DFT results

| Crystal | Symmetry | Case | expt. | Method | Remark | Result |
|---|---|---|---|---|---|---|
| Mg4Hf4Cu3AgZn4 | P-43m, #215 | - | - | PBEsol | - | cell volume per atom 16.4 Å^3/atom |
| In2Ga2S3Se | Cm, #8 | 2D form, layer count 1 | - | LDA | doubtful | EA 4.69 eV |
| SnZr2STe4Se | Cm, #8 | - | - | HSE06 | - | calculated Eg 0.00 eV |
| cubic barium stannate | - | Ru dopant on a Sn site (Ru_Sn), 1 of 8 replaced | undoped BaSnO3 (cubic perovskite, Pm-3m): band gap 2.95 eV (single crystal, optical transmission) | HSE06 | doubtful | calculated largest eigenvalue gap in the neighborhood of the Fermi level 1.626 eV |
| Nb2Co3Ge (10-10) | P6_3/mmc, #194 | 8.4 Å thick film | - | PBEsol | - | vacuum work function 4.45 eV |
| NaCd4P3 (11-20) | R-3m, #166 | 4.3 Å thick film | - | r²SCAN | - | EA 2.63 eV |
| NiB | Pnma | - | NiB (orthorhombic, Cmcm): formation enthalpy -0.24 eV/atom (298 K) | BEEF-vdW | doubtful: it includes the strain energy of another functional's geometry | heat of formation -0.21 eV per atom |
| TiNbMo2 | Fm-3m | - | - | MS-PBEl | - | density of electronic states g(E) within roughly 0.2 eV on either side of the Fermi level 1.152 states/eV per atom; mean Fermi speed 4.941 10⁵ m/s |
| Fe4Ge | I4/m, #87 | - | - | SevenNet-l3i5 (machine-learned potential) | doubtful: it relaxed to a cell whose proportions differ from the given one's by over 8%; without LO-TO splitting | ω_max(Γ) 211 cm^-1 |
| Cd4HgSSe4 | Imm2 | (100) surface, 6.4 Å film | - | r²SCAN | - | IP 5.78 eV |
| RuRh2Pt | I-4m2, #119 | - | - | r²SCAN | - | density of electronic states g(E) within roughly 0.4 eV on either side of the Fermi level 1.196 states/eV per atom |
| MnFeCo2Ni4 | P4mm, #99 | neutral Fe vacancy (V_Fe), supercell of 32 atoms | - | PBEsol | - | average outward relaxation of the first-neighbor shell around the defect -0.035 Å; greatest distance moved by any host atom 0.053 Å |
| RbHoS2 (11-20) | R-3m, #166 | 6.0 Å thick film | - | PBEsol | not the ground state | IP 4.01 eV |
| CuFeBr2I2 | P1 | Se substituting for I (site 1 of 2), 1 in 8 | - | GAM | - | total spin moment per cell 0.998 μB; largest on-site spin moment 3.604 μB |
| Mg12Sc | I4/mmm, #139 | Zn dopant on a Mg site (Zn_Mg) (10-fold site), doped with 8.33% zinc | - | HSE06 | - | density of electronic states g(E) within roughly 0.4 eV on either side of the Fermi level 0.371 states/eV per atom |
| Mg2Ir2Al | Immm, #71 | neutral Mg vacancy (V_Mg), 30-atom simulation cell, with respect to the elemental phases | - | PBEsol | - | defect formation energy 3.35 eV |
| In2Ga5PAs6 | R3m, #160 | neutral O interstitial (O_i), 42-atom simulation cell, with respect to the elemental phases | - | MS-PBEl | doubtful: it includes the strain energy of another functional's geometry | defect formation energy -0.90 eV |
| AgAuS2 | C2/m | neutral Ag interstitial, 36-atom cell, from the pure elements | - | BLYP | doubtful: it includes the strain energy of another functional's geometry | defect formation energy 0.95 eV |
| Ta3W4Cr (110) | P4/mmm, #123 | 4.5 Å thick film | - | HSE06 | - | density of electronic states g(E) within roughly 0.2 eV on either side of the Fermi level 0.945 states/eV per atom |
| Pd2Ni2SnGe | P-1 | - | - | PBEsol | - | density of electronic states g(E) within roughly 0.4 eV on either side of the Fermi level 0.282 states/eV per atom; shear modulus (VRH average) 31.75 GPa; Young's modulus (Voigt–Reuss–Hill average) 89.43 GPa; highest phonon frequency at q = 0 for the cell used in the calculation 281.1 cm^-1; mixing enthalpy with respect to P21/m PdNiSn and P21/m PdNiGe 41.14 meV atom⁻¹; Hill-averaged Poisson ratio 0.408 |
| Fe3Pt4PdNi4 | Pm, #6 | neutral Pt on the Ni site (Pt_Ni) (next to 4 Fe, 2 Ni, 2 Pd and 4 Pt), 24-atom simulation cell, with respect to the elemental phases | - | PBEsol | - | defect formation energy 0.06 eV |
| RbFeO6I (11-20) | P312, #149 | 5.0 Å thick film | - | r2SCAN+rVV10 | - | net magnetic moment μ 0.44 μ_B/atom |
| CaIrNiP2 (100) | I-4m2, #119 | 3.9 Å thick film | - | TM | - | calculated Eg 0.00 eV |
| CsRbK2Pt2Te4 | C2, #5 | - | - | AM05 | doubtful | electron effective mass 0.43 m_e |
| AuSnSb2 (110) | I-42d, #122 | 9.0 Å thick film | - | PBEsol+D3(BJ) | - | EA 4.50 eV |
| SnGeS2Se2 | Cm, #8 | - | - | SevenNet-0+D3(BJ) (machine-learned potential) | - | shear modulus (VRH average) 13.47 GPa; Young's modulus (Voigt–Reuss–Hill average) 33.70 GPa; Hill-averaged Poisson ratio 0.251 |
| Y3TaPt12 | P4/mmm, #123 | - | - | r2SCAN+D3(BJ)-ATM | - | density of electronic states g(E) within roughly 0.4 eV on either side of the Fermi level 0.444 states/eV per atom |
| Ag2SiSe3 | P2_1/c, #14 | - | - | HSE06 | - | calculated Eg 1.71 eV |
| RuIr2Si2 | P-3m1, #164 | Au dopant on an Ir site (Au_Ir), 1 of 12 replaced | - | HISS | - | density of electronic states g(E) within roughly 0.4 eV on either side of the Fermi level 0.241 states/eV per atom |
| HfSb | P2_13, #198 | Nb dopant on a Hf site (Nb_Hf), 1 of 16 replaced | - | BEEF-vdW | doubtful: it includes the strain energy of another functional's geometry | substitution energy 0.63 eV |
| Nb4C2SiGe | P-6m2, #187 | P dopant on a C site (P_C), 1 of 8 replaced | - | vdW-DF | - | density of electronic states g(E) within roughly 0.4 eV on either side of the Fermi level 0.394 states/eV per atom |
| CaZnSbH | R3m, #160 | - | - | PBEsol | - | elastic constant C33 105.9 GPa; elastic constant C44 31.79 GPa; Hill-averaged Poisson ratio 0.209 |